Computed values

In experiments on ZrTiO4 (alloy, Pbcn), the band gap is 3.65 eV (diffuse reflectance at room temperature).
Q: What does GW (G0W0@PBE) give for ZrTiO4 (No. 88)?
A: The computed direct band gap is 5.054 eV.

Q: What does HSE06@PBE give for InGa5P6 (Cm)?
A: The computed direct band gap is 2.148 eV.